Computed values

[r²SCAN] Sr₂Pt₂BBr₂ (I4/mmm): atomic volume = 24.0 Å³/atom
[RPBE] Sc-Ni-Sn compound ScNiSn (Pnma), (101) slab: DFT-RPBE adsorption energy E_ads of H = -0.65 eV, RPBE Ead(CH₃) = 0.29 eV, DFT-RPBE adsorption energy of atomic hydrogen minus that of CH₃ = -0.94 eV
[r2SCAN+rVV10] YCuTe2 (P63mc), (20-21) surface: surface energy γ = 0.60 J/m2
[r²SCAN] (001) face of silicon with 3 added O and 2 added Si (structure no. 324311): E − E_start = -3.34 eV
[our DFT code (LDA)] Ag–GaAs(110) junction with 3 ML of BeTe inserted at the interface: electron barrier height = 1.01 eV, log₁₀(midgap DOS) = 13.38 per eV and cm², work of separation = 1.32 J/m2
[r²SCAN] calcium actinium silicide (CaAcSi₂) (Pmmn) (remark: the magnetic order is undecided): net magnetization = 0.14 μB/atom
[DD-r2SCANH with spin-orbit coupling] α-AgGaO₂ (R3̄m): DD-r²SCANH Eg(min. direct) − Eg(fundamental) = 1.38 eV
[r2SCAN+rVV10] mercury tin fluoride (HgSnF₆) (R3̄): net magnetization = 0.00 μB/atom
[our DFT code (PBEsol)] In2O3: In2O3 with 1 F and 2 H added, structure f8e3c7: E − E_start = -0.43 eV
[HSE] Li3AlS3 (C2/c): calculated bandgap = 5.22 eV
[r²SCAN] LiSiBO4 (R3): atomic volume = 9.2 Å³/atom; vs observed: LiSiBO4 (I-4): volume 9.29 Å³/atom (diffraction)
[RPBE] rhodium antimonide (Rh₂Sb) (Pnma), (100) slab: RPBE Ead(CO) = -1.87 eV
[VASP (PBE)] {Ca₈Y₄}[Mg₄Al₂Sc₂](Si₁₂)O₄₈ (dopant: Ce): a_host = 12.157 Å, energy of the emitted photon = 2.314 eV, phonon broadening at 300 K = 230 meV
[HSE06+D3] HgSeSO₇ (P2₁/c): atomic volume = 14.2 Å³/atom
[HSE] potassium tin oxide (K₂SnO₂) (P2₁2₁2₁): calculated minimum vertical gap between the valence and conduction bands = 3.18 eV
[r2SCAN+rVV10] Cs₃ScICl₅ (C2/c): atomic volume = 35.0 Å³/atom
[r²SCAN] Eu-Pd-In compound Eu₂Pd₂In (C2/c): atomic volume = 24.1 Å³/atom
[DD-r2SCANH with spin-orbit coupling] CuGa5Se8 (P-42m): DD-r²SCANH Eg(min. direct) − Eg(fundamental) = 0.04 eV
[r2SCAN+rVV10] strontium silver sulfide (SrAg₂S₂) (I4₁/amd): net magnetization = 0.00 μB/atom
[r²SCAN] NiRhSb₂Te₂ (Pm): net magnetization = 0.00 μB/atom
[r²SCAN] (101̄1) MAX-phase Ti₂AlN surface: surface energy γ = 2.14 J/m2
[VASP (PBEsol)] B-doped Ni Σ5(310) grain boundary: work of separation = 4.85 J/m2, grain boundary segregation energy = -1.64 eV per solute, embrittlement energy = -0.762 eV per solute, ΔE_seg of the most weakly bound solute = -1.64 eV
[r²SCAN] Sc-Au-Ga compound ScAu₂Ga (Fm3̄m): atomic volume = 17.7 Å³/atom
[r2SCAN+U] barium copper iron oxide (Ba₂CuFeO₅) (Pmmm): highest magnetic moment on any atom = 3.74 μ_B, Js = 0.42 T, spin polarization ratio at the Fermi energy (absolute value) = 33 %, energy of the lowest non-ferromagnetic order relative to the ferromagnetic state = 49 meV per magnetic atom